DFT results

crystal  space group  case  functional  remark  result  lab value
zinc-blende ZnS  F-43m  -  PBE  -  direction-averaged hole mass mh (harmonic mean) 0.364 mₑ  hole mass = 0.59 m_e (zincblende, 300 K)
C  Fd-3m  -0.8% biaxial strain in the (001) plane  revPBE  -  direction-averaged hole mass mh (harmonic mean) 0.340 mₑ  unstrained C (diamond, Fd-3m): hole mass = 0.75 m_e (298 K)
cubic BAs  F-43m  -0.8% biaxial strain in the (111) plane  MS2  -  direction-averaged hole mass mh (harmonic mean) 0.256 mₑ; energy relative to the unstrained structure 2.364 meV/atom; ⟨σ∥⟩ (tension positive) -3.256 GPa  -
rock-salt CaS  Fm-3m  +2.4% uniaxial strain along [001]  PBEsol  -  direction-averaged hole mass mh (harmonic mean) 0.478 mₑ; Hill-averaged shear modulus GH 40.43 GPa; E_Hill 98.17 GPa; energy relative to the unstrained structure 4.763 meV/atom; uniaxial tensile stress (negative in compression) 2.734 GPa  -
B1 barium sulphide  -  (001) in-plane biaxial strain of +1%, no out-of-plane cell relaxation  PBE+D3(BJ)+SOC  -  direction-averaged hole mass mh (harmonic mean) 0.570 mₑ  -
InAl2P2As  P3m1  -  revPBE+D3(BJ)  -  direction-averaged hole mass mh (harmonic mean) 0.281 mₑ  -
ScAuO2  P63/mmc  -  LDA  -  direction-averaged hole mass mh (harmonic mean) 0.606 mₑ  -
otavite (CdCO3)  R-3c  -  PBE  -  direction-averaged hole mass mh (harmonic mean) 1.772 mₑ  -
CuPt-type In0.5Al0.5P  -  -  PBEsol  -  direction-averaged hole mass mh (harmonic mean) 0.250 mₑ  -
LiNCO  R3m  -  PBEsol  doubtful  direction-averaged hole mass mh (harmonic mean) 2.038 mₑ  -
beta-cristobalite-like carbon dioxide  -  -  GLLB-SC  -  direction-averaged hole mass mh (harmonic mean) 1.626 mₑ  -
CdZnTe2  P-4m2  -  WC  -  direction-averaged hole mass mh (harmonic mean) 0.153 mₑ  -
3C-silicon carbide  -  +1.6% uniaxial strain parallel to [110]  GFN1-xTB (tight binding)  -  direction-averaged hole mass mh (harmonic mean) 0.730 mₑ; energy relative to the unstrained structure 3.104 meV/atom; uniaxial tensile stress (negative in compression) 5.491 GPa  unstrained SiC (3C, F-43m): hole mass = 0.45 m_e
cubic K3Bi  Fm-3m  at 1 GPa  LDA  doubtful  direction-averaged hole mass mh (harmonic mean) 0.782 mₑ  -
ordered AlAs0.5Sb0.5  P-4m2  -  LDA  -  direction-averaged hole mass mh (harmonic mean) 0.177 mₑ  -
ordered Al0.25In0.75N  P-43m  -  AM05+SOC  doubtful  direction-averaged hole mass mh (harmonic mean) 0.954 mₑ  -
zinc blende gallium(III) phosphide  -  -  LDA  -  direction-averaged hole mass mh (harmonic mean) 0.207 mₑ  hole mass = 0.62 m_e (zincblende)
half-Heusler HfPtGe  -  +1.6% uniaxial strain parallel to [001]  r2SCAN  -  direction-averaged hole mass mh (harmonic mean) 0.301 mₑ; energy relative to the unstrained structure 1.979 meV/atom; uniaxial tensile stress (negative in compression) 2.069 GPa  -
cesium silver bismuth chloride double perovskite  -  -  LDA  -  direction-averaged hole mass mh (harmonic mean) 0.387 mₑ  -
rock salt calcium selenide  -  -  PBE  -  direction-averaged hole mass mh (harmonic mean) 0.390 mₑ  -
Bi2O2Se (bismuth oxyselenide)  I4/mmm  +0.75% isotropic strain within the (001) plane  r2SCAN  -  direction-averaged hole mass mh (harmonic mean) 0.526 mₑ  unstrained Bi2O2Se (I4/mmm): hole mass = 2.41 m_e (single crystal, longitudinal, ARPES)
NaTlO2  R-3m  at 3 GPa  LDA  -  direction-averaged hole mass mh (harmonic mean) 1.091 mₑ  -
MgAl2GeN4  I-4  -  r2SCAN  doubtful  direction-averaged hole mass mh (harmonic mean) 1.523 mₑ  -
KYS2  R-3m  -  rVV10  -  direction-averaged hole mass mh (harmonic mean) 0.559 mₑ  -
cubic SrF2  Fm-3m  -  PBEsol  doubtful  direction-averaged hole mass mh (harmonic mean) 2.115 mₑ  -
AlBAs2  P-4m2  -  LDA  -  direction-averaged hole mass mh (harmonic mean) 0.215 mₑ  -
NaCl-type cesium fluoride  -  at p = 3 GPa  PBE  -  direction-averaged hole mass mh (harmonic mean) 1.753 mₑ; Hill-averaged shear modulus GH 11.49 GPa; E_Hill 31.10 GPa; elastic constant C11 67.74 GPa; elastic constant C12 19.13 GPa  CsF (NaCl structure, Fm-3m) at ambient pressure: shear modulus = 9.61 GPa (polycrystal, 298 K, Voigt-Reuss-Hill average of single-crystal constants, from single-crystal elastic constants), Young's modulus = 25.41 GPa (polycrystal, 298 K, Voigt-Reuss-Hill average of single-crystal constants, from single-crystal elastic constants), C11 = 44.06 GPa (single crystal, 298 K, adiabatic, ultrasonic), C12 = 13.8 GPa
LiGaSe2  I-42d  -  PBEsol  -  direction-averaged hole mass mh (harmonic mean) 0.429 mₑ; Hill-averaged shear modulus GH 17.03 GPa; E_Hill 44.56 GPa; elastic constant C11 54.37 GPa; elastic constant C12 25.73 GPa  -
CdBeSSe  P3m1  -  PBEsol  -  direction-averaged hole mass mh (harmonic mean) 0.447 mₑ; Hill-averaged shear modulus GH 27.09 GPa; E_Hill 71.44 GPa; elastic constant C11 94.02 GPa; elastic constant C12 44.19 GPa  -
HfPtSi  F-43m  +2.4% biaxial strain in the (001) plane  LDA  -  direction-averaged hole mass mh (harmonic mean) 0.397 mₑ  -
zinc blende ZnO  -  at p = 9 GPa  r2SCAN  -  direction-averaged hole mass mh (harmonic mean) 0.525 mₑ  ZnO (wurtzite, P63mc) at ambient pressure: hole mass = 0.59 m_e (single value)
KMgBi  P4/nmm  -  LDA (VWN)  doubtful  direction-averaged hole mass mh (harmonic mean) 0.127 mₑ  -